Within DFT (PBEsol), rhombohedral ZnPdY2O6 (R-3, #148) is found to have a reciprocal of the direction-averaged inverse hole effective mass of 1.605 m_0, a G_VRH of 41.93 GPa, a Young's modulus (Voigt–Reuss–Hill average) of 112.5 GPa, a C11 of 255.1 GPa and a C12 of 152.2 GPa.
tetragonal PdW8 (I4/mmm, #139) was studied in HSE06 hybrid DFT, where its DOS near EF (about ±0.2 eV) equals 0.578 states/eV per atom.
Within HSE06 hybrid DFT, HfTiSi (P4/nmm) (+2.4% uniaxial strain along [110]) is found to have a calculated VBM–CBM gap of 0.00 eV.
tetragonal ZrHfBa2O6 (P4/mmm, #123) (under biaxial strain of -0.8% in the (001) plane) was studied in DD-RSH-CAM, where its calculated lowest direct band-gap energy E_dir equals 5.984 eV.
A15 AuTa3 was studied in rSCAN, where its DOS near EF (about ±0.2 eV) equals 1.388 states/eV per atom.
Within LAK, tetragonal RhRuCaP2 (I-4m2, #119) (at the lattice parameters of SrRuRhP2) is found to have a calculated VBM–CBM gap of 0.00 eV.
Within DFT (PBEsol), tetragonal Al2AgLi (P4/mmm, #123) (remark: without LO-TO splitting) is found to have a highest Γ-point phonon frequency of 400 cm-1.
monoclinic Ge4Se3S (Cm, #8) was studied in DFT (PBEsol), where its ΔHf equals -0.14 eV per atom.
Within r2SCAN meta-GGA, rhombohedral Zn4CdS2Te3 (R3m, #160) is found to have a lowest zone-center optical phonon frequency (negative if imaginary) of 28.50 cm-1.
cubic CoIr3 (Pm-3m, #221) was studied in PET-OMat-S (machine-learned potential), where its lowest zone-center optical phonon frequency (negative if imaginary) equals 106.4 cm-1.
tetragonal GaScNa2S4 (I-4, #82) was studied in MS-PBEl, where its ΔHf equals -1.28 eV per atom.
Within r2SCAN meta-GGA, W3Mo5 (Fmmm) is found to have a DOS near EF (about ±0.2 eV) of 0.515 states/eV per atom.
Within HSE06 hybrid DFT, orthorhombic PtY2P (Amm2, #38) is found to have a bulk modulus of 106 GPa.
Within HISS, MgCd3Te4 (Pmm2) is found to have an average volume per atom of 34.4 Å³/atom.
Within rMS-RPBEl, Pt2Si3 (P63/mmc) is found to have a ΔHf of -0.53 eV per atom.
Within DFT-LDA, Sr2Pt2Al (Immm) is found to have a DOS near EF (about ±0.2 eV) of 0.441 states/eV per atom.
cubic HgRu2V (Fm-3m, #225) (at 10 gigapascals) was studied in r2SCAN meta-GGA, where its average volume per atom equals 14.4 Å³/atom.
hexagonal ZnSnSe2 (P6_3mc, #186) was studied in rVV10, where its lowest zone-center optical phonon frequency (negative if imaginary) equals 20.73 cm-1.
Within PBEsol+U, cubic TaBiSr2O6 (Fm-3m, #225) is found to have an average electron effective mass of 0.56 m_0.
Within HSE06 hybrid DFT, B2NP (P-4m2) (+2% uniaxial strain along [001]) is found to have a calculated lowest direct band-gap energy E_dir of 1.528 eV.
Within DFT (PBEsol), trigonal Zn5CdS5Se (P3m1, #156) is found to have a reciprocal of the direction-averaged inverse hole effective mass of 0.405 m_0, a G_VRH of 29.29 GPa, a Young's modulus (Voigt–Reuss–Hill average) of 77.39 GPa, a C11 of 112.2 GPa and a C12 of 54.81 GPa.
Within r2SCAN meta-GGA, MgPbF6 (R-3) (remark: doubtful) is found to have a unit-cell parameter a of 5.185 angstrom. Measurements on MgPbF6 (R-3) find a = 5.25, c = 13.96 Å.
Lu3GaO6 (Cmc21) (at 12 GPa) was studied in r2SCAN meta-GGA (remark: without LO-TO splitting), where its highest Γ-point phonon frequency equals 726 cm-1.
Within HISS, monoclinic BAl2N3 (Cc, #9) is found to have a calculated VBM–CBM gap of 4.93 eV.